{"formula": "ordered Cd0.5Hg0.5ClBr", "sg": "Pm", "xc": "HSEsol", "computed band gap [eV]": 2.9}
{"formula": "ordered Ga1.5Al1.5N2As", "sg": "Pmm2", "xc": "r²SCAN", "volume [Å³ per atom]": 14}
{"formula": "YCrAsS", "sg": "P4/nmm", "xc": "GGA-PBE", "net moment [μB per atom]": 0.0}
{"formula": "TiSn4S10", "sg": "P-3m1", "xc": "PBE+D3(BJ)", "energy of formation [eV per atom]": -0.7}
{"formula": "TaWCo6", "sg": "P4/mmm", "case": "under biaxial strain of +1.6% in the (001) plane", "xc": "r²SCAN", "density of states within about 0.2 eV of the Fermi level [states/eV per atom]": 0.878, "energy relative to the unstrained cell [meV/atom]": 7.742, "mean in-plane stress, positive in tension [GPa]": 6.759}
{"formula": "L12 PtNi3", "sg": "Pm-3m", "xc": "LDA", "remark": "doubtful", "mean Fermi velocity [10⁵ m/s]": 2.156}
{"formula": "sperrylite (PtAs2)", "xc": "PET-OMat-S (machine-learned potential)", "volume [Å³ per atom]": 19, "measured": "volume 17.71 Å³/atom (diffraction)"}
{"formula": "ordered ZnSn0.5Ge0.5O3", "sg": "R3", "case": "under biaxial strain of +0.8% in the (10-10) plane", "xc": "GGA-PBEsol", "energy relative to the unstrained cell [meV/atom]": 1.177, "mean in-plane stress, positive in tension [GPa]": 2.541}
{"formula": "ordered Mg0.5Zn0.5O", "sg": "C2/m", "case": "+3% [010] uniaxial strain", "xc": "GGA-PBEsol", "static permittivity": 19}
{"formula": "ordered AlP0.5As0.5", "sg": "P3m1", "xc": "GFN1-xTB (tight binding)", "remark": "without LO-TO splitting", "top optical phonon [cm⁻¹]": 388}
{"formula": "ordered Ta0.75Nb0.25N", "sg": "C2/c", "xc": "PET-OMat-S (machine-learned potential)", "energy of formation [eV per atom]": -1.1}
{"formula": "zinc-blende ZnO", "case": "+3% [111] uniaxial strain", "xc": "HSE06@PBE", "computed band gap [eV]": 2.4, "measured": "unstrained ZnO (zinc blende, F-43m): band gap 3.27 eV"}
{"formula": "LiAgCl2", "sg": "R-3m", "xc": "PET-MAD-S 1.6 (machine-learned potential)", "shear modulus (Hill average) [GPa]": 14.43, "Young's modulus (Hill average) [GPa]": 38.55, "elastic constant C11 [GPa]": 54.74, "elastic constant C12 [GPa]": 26.36, "elastic constant C13 [GPa]": 31.89, "elastic constant C33 [GPa]": 66.06}
{"formula": "WO3", "sg": "Pm-3m", "xc": "GGA-PBEsol", "remark": "without LO-TO splitting", "top optical phonon [cm⁻¹]": 563}
{"formula": "KLaRu2Se6", "sg": "P4/mmm", "xc": "MACE-MPA-0 (machine-learned potential)", "volume [Å³ per atom]": 24}
{"formula": "Cd4Mn2S3Se3", "sg": "P3m1", "case": "on the lattice of Cd4Zn2S3Se3", "xc": "PBEsol+U", "mean electron mass [electron masses]": 0.09}
{"formula": "ordered Hf0.25Zr0.75", "sg": "P63/mmc", "case": "under biaxial strain of -0.8% in the (0001) plane", "xc": "BLYP", "computed band gap [eV]": 0.0}
{"formula": "PdNiAgIn2", "sg": "P3m1", "case": "+0.75% biaxial strain in the (0001) plane", "xc": "GGA-PBEsol", "lattice constant a [Å]": 4.386, "lattice constant c [Å]": 5.370, "density [g/cm³]": 9.331, "mean distance to the nearest neighbour [Å]": 2.625, "shortest distance from Pd to its first shell of neighbours [Å]": 2.671, "longest distance from Pd to its first shell of neighbours [Å]": 2.908}
{"formula": "SnWO5", "sg": "Pmm2", "case": "at 8 GPa", "xc": "r²SCAN", "longest distance from O to its first shell of neighbours [Å]": 2.098, "change in volume [%]": -4.095}
{"formula": "ScTaO4", "sg": "Cmc21", "xc": "SevenNet-0 (machine-learned potential)", "energy of formation [eV per atom]": -3.1}
{"formula": "Ge2BiSbTe5", "sg": "Cm", "xc": "PET-MAD-S 1.6 (machine-learned potential)", "volume [Å³ per atom]": 33}
{"formula": "IrFeCoSi", "sg": "F-43m", "xc": "LDA", "density [g/cm³]": 11.93, "mean distance to the nearest neighbour [Å]": 2.474, "lattice constant a [Å]": 5.714, "mean distance from the Ir site to its 8 nearest neighbours [Å]": 2.474}
{"formula": "LuEu4Hg24", "sg": "I-43m", "xc": "PBE+U", "largest spin moment on one atom [μB]": 6.760}
{"formula": "HfVO4", "sg": "Pc", "case": "under biaxial strain of -3% in the (001) plane", "xc": "r²SCAN", "largest spin moment on one atom [μB]": 0.998, "mean in-plane stress, positive in tension [GPa]": -12.45}